Computed values

With HSE06 hybrid DFT, we obtain for ZnCu2I3Cl (Cm, no. 8) an E_form of -0.66 eV atom⁻¹. Calculations on AlInSi2O7 (C2) with HSE06 hybrid DFT yield a mean interatomic distance between indium and its 6 nearest neighbouring atoms of 2.209 Å and a mean interatomic distance between aluminum and its 6 nearest neighbouring atoms of 1.932 Å. Calculations on Al4AsTe3 (I4/mmm, no. 139) with HSE06 hybrid DFT yield an E_form of -0.25 eV atom⁻¹. With HSEsol+SOC, we obtain for CoPSe (P2_13, no. 198) (remark: without LO-TO splitting) an ω_max(Γ) of 434 cm⁻¹. With MACE-MPA-0 (machine-learned potential), we obtain for AgPtHf4 (P4/mmm, no. 123) a lowest optical phonon frequency at Γ (imaginary shown as negative) of 60.79 cm⁻¹. Calculations on ZnLiRbF6 (P312, no. 149) (uniaxially strained by +0.75% along [0001]) with DFT (PBEsol) (remark: without LO-TO splitting) yield an ω_max(Γ) of 464 cm⁻¹. Calculations on HgSr2O2Cl2 (C2/m, no. 12) ((001) in-plane biaxial strain of -1%) with r2SCAN meta-GGA (remark: doubtful: two programs disagree under PBEsol) yield an a-axis length of 11.80 Å, a minimum first-shell distance around Hg of 1.982 Å and a longest Hg bond length in the first coordination shell of 1.982 Å. With rVV10, we obtain for Ti3S2Se3Te (P3m1, no. 156) an elastic modulus C33 of 46.23 GPa, an elastic modulus C44 of 12.07 GPa and a Poisson's ratio (Voigt–Reuss–Hill average) of 0.257. Calculations on AgNCO (Cmcm) with HSE06+D3 (remark: doubtful: it relaxed to a cell whose proportions differ from the given one's by over 8%; without LO-TO splitting) yield an ω_max(Γ) of 2290 cm⁻¹. With r2SCAN meta-GGA, we obtain for AlFeCo2 (Fm-3m, no. 225) a density of states N(E) averaged over approximately EF ± 0.2 eV of 0.283 states/eV per atom, an avg. Fermi velocity vF of 5.991 10⁵ m/s, a spin polarization near the Fermi level of 32.31 % and a maximum atom-resolved spin moment of 2.945 μB. Experimentally, CoFe0.5Al0.5 (Pm-3m) has an ordered moment of 2.68 μB (film, 10 nm, for Fe, 300 K, XMCD sum rules). Calculations on LaAs2O4Br (P4/mmm) with r2SCAN meta-GGA (remark: doubtful) yield a hole effective mass (harmonic mean over directions) of 0.910 m₀. With DFT (PBEsol), we obtain for Rb3Li2I5 (Immm) (remark: without LO-TO splitting) an ω_max(Γ) of 307 cm⁻¹.